First-principles data

When LaAgO2 (R-3m, No. 166) is calculated with LDA, the direction-averaged hole mass mh (harmonic mean) is 1.233 m_e.

We ran HSEsol on a sheet of PbGeS2Se2 (remark: doubtful: this k-mesh is coarse for a metal) and found that its E_vac − EF is 6.1 eV.

When α-LiAlO2 (under an applied pressure of 12 GPa) is calculated with rigid-ion Morse (force field), the V/N is 8 Å³/atom. Experimentally, LiAlO2 (P41212) at ambient pressure has a volume of 10.52 Å³/atom (diffraction).

We ran PBEsol on Sn4C3Ge (P-4m2, No. 115) and found that its theoretical density is 6.516 g cm⁻³, its average nearest-neighbor distance is 2.259 angstrom, its cell parameter a is 3.719 angstrom, its unit cell dimension c is 10.75 angstrom and its average distance from the Sn site to its first coordination shell is 2.219 angstrom.

When Mn3GaN (Pm-3m, No. 221) is calculated with PBEsol, the E_form is -0.4 eV per atom.

We ran PBEsol on In2AsSb (C222, No. 21) and found that its V/N is 25 Å³/atom.

When VSnS2Se2 (P3m1, No. 156) ((0001) biaxial strain, ε = -1.6%) is calculated with LDA, the average DOS within approximately ±0.2 eV of the Fermi level is 0.389 states/eV per atom, the spin polarisation in the vicinity of the Fermi level is 40.17 %, the largest on-site spin moment is 0.991 μ_B, the total energy per atom referenced to zero strain is 4.056 meV atom⁻¹ and the half-trace of the in-plane stress tensor (compression negative) is -2.167 GPa.

We ran WC on InAlPAs (Pmm2) and found that its V/N is 24 Å³/atom.